With PBEsol, we obtain for B2 HfIr in Pm-3m a formation energy from the elements of -0.83 eV/atom. When HfIr (phase not stated) is measured, the formation enthalpy is -196.1 kJ/mol (crystal structure not reported).
With r2SCAN, we obtain for a (2-1-13) slab of Chevrel-phase Mo3Se4 an E_surf of 0.40 J/m^2.
With r2SCAN+rVV10, we obtain for a (101) slab of LiSr4BiTe3 in No. 59 an E_surf of 0.57 J/m^2.
Calculations on Ge2Ta4N3 in No. 187 with r2SCAN yield a bulk modulus B_0 of 226 GPa.
With an estimate of Eu²⁺'s light (r2SCAN+U ΔSCF and a learned potential's force constants), we obtain for melilite-type strontium magnesium disilicate a predicted Stokes shift ΔS for Eu²⁺ of 0.33 eV and an estimated FWHM of the Eu²⁺ emission band at 300 K of 236 meV.
Calculations on NbS2 in I4/mcm with r2SCAN yield a bulk modulus B_0 of 26 GPa. Experiment gives NbS2 (3-layer polytype, R3m) a bulk modulus of 57 GPa (powder X-ray diffraction in a diamond anvil cell to 14 GPa).
Calculations on Li2CaB4C4 in P2/c with r2SCAN+rVV10 yield a shear modulus G of 102 GPa and a tensile modulus of 251 GPa.
Calculations on a (010) slab of CuSi2P3 in No. 9 (slab: large) with the study of adsorption in HSE06+D4 (starting from r2SCAN's structures) (remark: at this coverage) yield a HSE06+D4 adsorption energy of hydrogen of -0.19 eV.
With r2SCAN, we obtain for Ba5Ag6C32 in P2/m a mass density of 4.26 g cm⁻³, a decomposition energy ΔE_d (compound minus competing phases) of 14 meV/atom, an atomisation energy per atom of 6.41 eV/atom and an electronic DOS g(E_F) of 0.23 per eV per atom.
With r2SCAN, we obtain for Co5Ga2Ge2 in R-3m a formation energy from the elements of -0.03 eV/atom.
Calculations on bayerite aluminum hydroxide with r2SCAN+D4 yield a V/N of 7.2 Å³ per atom.
With r2SCAN, we obtain for Ba2ZnO3 in C2/c a bulk modulus B_0 of 83 GPa.
Calculations on a (01-12) slab of CsSc2S3 in No. 164 with r2SCAN+rVV10 yield a work function Φ of 2.36 eV.
Calculations on Ba4VN4 in No. 2 with HSE06 yield a calculated minimum direct band gap of 0.46 eV and a calculated fundamental gap including spin–orbit effects of 0.37 eV.
With r2SCAN, we obtain for SrCu2Si in No. 63 a shear modulus G of 36 GPa and a tensile modulus of 93 GPa.
With r2SCAN+rVV10, we obtain for a (0001) slab of Pr2Si2C9 in No. 191 a work function Φ of 3.26 eV.
With evGW0, we obtain for Sr2SiS4 in No. 11 a calculated band gap of 5.03 eV. Measurements on it find an optical gap of 4.35 eV (roughly, the onset of absorption, at an unstated temperature, by diffuse reflectance, on a powder).
With r2SCAN, we obtain for a (210) slab of NbMn in No. 221 (NM calculation) a work function Φ of 4.02 eV.
Calculations on RbAlSi in No. 129 with r2SCAN yield a V/N of 27.1 Å³ per atom.
With HSE06, we obtain for Ce2ZrO6 in No. 11 a calculated band gap of 3.48 eV.
With r2SCAN, we obtain for Ti13Ta2NbN16 in No. 123 a net spin moment of 0.00 μB per atom.
Calculations on ZnAlBO4 in No. 62 with r2SCAN yield a formation energy from the elements of -2.58 eV/atom.
Calculations on Lu3Mg2GaHf2O12 in No. 142 with r2SCAN+U, scaled to measurement yield a Mn²⁺ emission energy (r2SCAN+U) of 2.12 eV.
Calculations on KAu2Sb2 in P4/nmm with r2SCAN+rVV10 yield an energy cost of the most favourable interchange of two atoms of different species of 0.79 eV.
Calculations on a (001) slab of Ba4MnCu4Al in No. 10 with r2SCAN+rVV10 yield a work function Φ of 2.66 eV.
With r2SCAN, we obtain for Al4CO4 (aluminum tetraoxycarbide) in No. 36 a bulk modulus B_0 of 138 GPa.
Calculations on Cu16Zn8Ge7SiS32 in No. 1 (NM calculation) with r2SCANh yield a formation energy from the elements of -0.60 eV/atom.
Calculations on MgBeI4 in No. 23 with r2SCAN+rVV10 yield a mass density of 3.95 g cm⁻³, a decomposition energy ΔE_d (compound minus competing phases) of 57 meV/atom and an atomisation energy per atom of 2.80 eV/atom.
Calculations on Na2Y2CuHg2 in No. 139 with r2SCAN+rVV10 yield a formation energy from the elements of -0.28 eV/atom.
Calculations on Rb3La2AuS4 in No. 166 with HSE06 yield a calculated minimum direct band gap of 2.88 eV and a calculated fundamental gap including spin–orbit effects of 2.73 eV.
Calculations on Pb2InTe2Br in No. 63 with r2SCAN+rVV10 yield a V/N of 33.0 Å³ per atom.
With HSE06, we obtain for Cu3VO4 (copper(I) vanadate) in No. 121 a calculated minimum direct band gap of 1.98 eV, a mass density of 5.35 g cm⁻³ and a decomposition energy ΔE_d (compound minus competing phases) of 70 meV/atom. Experiment gives it an optical gap of 1.17 eV (roughly, at an unstated temperature, by diffuse reflectance, on a powder).